S2 Sn1 Ta1 (P63/mmc, No. 194), neutral O interstitial (O_i), 32-atom cell, chemical potentials of the pure elements by GGA-PBE (remark: doubtful: it includes the strain energy of another functional's geometry) => formation enthalpy -1.26 eV
(10-10)-oriented wurtzite indium antimonide surface, 15.9 Å thick by PW91 => ionisation energy 4.38 eV [experiment: InSb (F-43m): ionisation energy = 4.77 eV (photothreshold)]
ordered Mg0.25Cd0.25Hg0.25Zn0.25Te (I-4, No. 82) by GGA-PBE => mixing energy relative to MgCd2ZnTe4 and MgHg2ZnTe4 in the I-4 structure 0.167 meV/atom
Ca1 F2 Na2 O1 (P4/mmm, No. 123), neutral missing Na atom (VNa), 24-atom cell, chemical potentials of the pure elements by GGA-PBE => formation enthalpy 2.95 eV
Ag1 Au1 Bi2 Sr2 (P-6m2, No. 187) by GGA-PBE (remark: doubtful) => Voigt–Reuss–Hill shear modulus 11.13 GPa, isotropic Young's modulus in the Voigt–Reuss–Hill (VRH) scheme 30.37 GPa, C11 75.23 GPa, C12 64.92 GPa, C13 14.88 GPa, C33 40.95 GPa
Cd2 I1 P3 (C2/c, No. 15) by HSE06@PBE => theoretical VBM–CBM gap 1.71 eV [experiment: band gap = 1.74 eV (powder)]
ordered Hf0.25Ti0.75O2 (Cmmm, No. 65), neutral missing Ti atom (VTi) (site 2 of 2), supercell of 24 atoms by GGA-PBE (remark: doubtful: the moment doesn't fit the electron count, so bands are partly filled on this k-mesh) => total magnetic moment per cell 3.673 μB, maximum local spin moment 0.244 μB
(11-20)-oriented Ga1 In1 S3 surface (R3c, No. 161), 6.4 Å thick by PBEsol+D3 (remark: doubtful: it includes the strain energy of another functional's geometry) => surface formation energy 0.70 J/m²